MACE-MPA-0+D3(BJ) (machine-learned potential) run on In3GaTe4 (P3m1) finished: formation energy = -0.3 eV per atom
TPSS run on antiferrodistortive strontium titanium oxide finished: calculated band gap = 2.1 eV [expt.: band gap 3.26 eV (perovskite, single crystal, 3 K, optical absorption)]
SCAN run on MnS (P63/mmc) finished: net magnetic moment = 0.0 μB per atom
revPBE run on Pt4SiGe (P-6m2), on the lattice of Ni4SiGe finished: density of states within about 0.2 eV of the Fermi level = 0.360 states/eV per atom
PBE+D3 run on In3Ga2AlP6 (Cm, #8) finished: hole mass (harmonic mean over directions) = 0.243 m_e
DFT (PBE) run on W3VS6Se2 (P3m1, #156) finished: density of states within about 0.4 eV of the Fermi level = 0.166 states/eV per atom, spin polarisation near the Fermi level = -29.45 %, largest spin moment on one atom = 0.982 μB
optB88-vdW run on MoHfP2 (P-3m1, #164), under uniaxial strain of +1.2% in the [11-20] direction finished: volume = 16 Å³ per atom
DFT (PBEsol) run on InGa2P2Sb (Imm2, #44) (remark: doubtful) finished: density of states within about 0.2 eV of the Fermi level = 0.017 states/eV per atom
DFT-LDA run on GaAlAs2 (P3m1, #156) (remark: without LO-TO splitting) finished: highest zone-center phonon frequency = 361 cm⁻¹
DFT (PBEsol) run on InCrV2O8 (C2/m, #12) finished: mean electron effective mass = 1.19 electron masses
MACE-MPA-0 (machine-learned potential) run on PbSc2SnO6 (R32, #155) finished: volume = 14 Å³ per atom
HSE06@PBE run on ringwoodite (dimagnesium silicate), under uniaxial strain of +1% in the [001] direction finished: calculated band gap = 6.9 eV [expt.: unstrained Mg2SiO4 (forsterite, Pnma): band gap 8.7 eV (300 K, normal-incidence specular reflectance)]
rigid-ion Morse (force field) run on calcium zirconium oxide (R-3, #148) finished: elastic Debye temperature = 522.5 K
PBEsol+D3(BJ) run on LiAu2 (P-3m1, #164) finished: density of states within about 0.2 eV of the Fermi level = 0.253 states/eV per atom, mean Fermi velocity = 11.95 10⁵ m/s
DFT (PBEsol) run on ScGaN2 (R-3m, #166), using the ScInN2 cell parameters finished: calculated smallest direct gap = 1.106 eV
DFT-LDA run on Fe3Co2Ni (P4/mmm, #123) (remark: doubtful: the average over energy may be far from the value at the Fermi level itself, and can even change the other way) finished: density of states within about 0.2 eV of the Fermi level = 1.169 states/eV per atom, spin polarisation near the Fermi level = -69.80 %
MACE-MPA-0 (machine-learned potential) run on tetragonal K2SnCl6 (P4/mnc) finished: volume = 30 Å³ per atom [expt.: volume 27.61 Å³/atom (diffraction)]
DFT (PBE) run on B2 WMo (Pm-3m, #221) finished: density of states within about 0.2 eV of the Fermi level = 0.529 states/eV per atom
vdW-DF-C09 run on ZrSnSSe3, sheet, +2.4% uniaxial strain along a shortest lattice vector finished: energy relative to the unstrained cell = 3.677 meV/atom, uniaxial stress, positive in tension = 1.075 N/m
DFT (PBEsol) run on VCr3Si4 (R3, #146), +1.6% isotropic strain within the (0001) plane finished: strain normal to the (0001) plane = -1.121 %
PET-OMat-S+D3(BJ) (machine-learned potential) run on AlBNP (P-6m2, #187), +0.75% isotropic strain within the (0001) plane finished: energy relative to the unstrained cell = 2.840 meV/atom, mean in-plane stress, positive in tension = 4.241 GPa
DFT (PBEsol) run on GeSi3 (Imm2, #44), +1% isotropic strain within the (010) plane finished: lowest optical phonon at the zone centre (negative if imaginary) = 71.48 cm⁻¹
DFT (PBEsol) run on MnVAsSb (P3m1, #156) finished: formation energy = -0.2 eV per atom
DFT (r2SCAN) run on ScInN2 (P4/mmm, #123) finished: lowest optical phonon at the zone centre (negative if imaginary) = 159.8 cm⁻¹